First-principles data

TaTi₇N₄ (C2/m), long dopant–dopant distance by r2SCAN+SOC (remark: doubtful: it includes the strain energy of another functional's geometry) => defect–defect interaction energy (negative if attractive) 0.062 eV
Mn2AuN (R-3m), (11-20) surface, 5.7 Å film by PBEsol+DMFT => max. long-lived d moment (PM state) 3.608 μ_B, largest equal-time local magnetic moment of any d shell 3.780 μ_B
FeCr₂Te₄ (C2/m), tellurium-site antimony (5-fold site), 1/16 substitution by HSE06 (remark: doubtful: it includes the strain energy of another functional's geometry) => substitution energy 0.97 eV
Sc₆Bi₃Te₂S (C2/m) by r2SCAN => formation energy per atom -1.18 eV atom⁻¹
ordered Ga₀.₅Al₀.₅As (P3̄m1), (112̄0) slab, thickness t = 9.4 Å by LDA (remark: doubtful: the cell's symmetry or starting geometry may have kept it from a lower structure) => electron work function 5.28 eV
Ca₂ZnGa₄Al₃ (P4̄m2), neutral gallium self-interstitial, 30-site supercell by HSE06 => density of states within about 0.4 eV of the Fermi energy 0.215 states/eV per atom
CaY2As2 (P4/mbm), (101) surface, 10.5 Å film by HSE06 (remark: doubtful: the gap is so narrow that the bands may be crossed or inverted) => computed band gap E_g 0.14 eV
YCo₂In (Pmma), (001) slab, thickness t = 21.2 Å by PBEsol+DMFT => max. long-lived d moment (PM state) 0.725 μ_B, largest equal-time local magnetic moment of any d shell 1.563 μ_B, mass enhancement m*/m 1.883
Hf5S5Se3Te2 (Cm), sheet, 1 layer by HSE06+D3 => cleavage energy E_cl 0.23 J m-2
HfSnSe₄ (P3̄m1) by SCAN => computed largest energy gap near the Fermi level 0.716 eV, computed energy gap between occupied and unoccupied states 0.716 eV
Hf₄ZrN₄ (I4/m) by r2SCAN => density of states within about 0.4 eV of the Fermi energy 0.367 states/eV per atom
rock-salt MgO, magnesium-site selenium, 1/27 substitution by r2SCAN+D3(BJ)-ATM => computed largest energy gap near the Fermi level 1.856 eV, computed energy gap between occupied and unoccupied states 1.335 eV; vs experimental value: undoped MgO (Fm-3m): band gap 7.8 eV
Mg₂CdZn₃O₆ (Pm), neutral cadmium self-interstitial, 24-site supercell by GW (G₀W₀@r2SCAN) (remark: doubtful) => computed largest energy gap near the Fermi level 1.292 eV
LiO (P42/mnm), neutral Li vacancy, 32-atom cell by r2SCAN => net spin magnetization integrated over the cell 1 μ_B, largest single-site spin moment (m_max) 0.306 μ_B
MgCu₂Se₂, thin film exposing the (112̄0) face, ca. 8 Å thick, in the ordered crystal's own setting, outermost Se sites occupied by Te by HSE06 => computed band gap E_g 1.52 eV
CaMgPt₂Al₂ (P3̄m1) by WC (remark: doubtful) => density of states within about 0.4 eV of the Fermi energy 0.380 states/eV per atom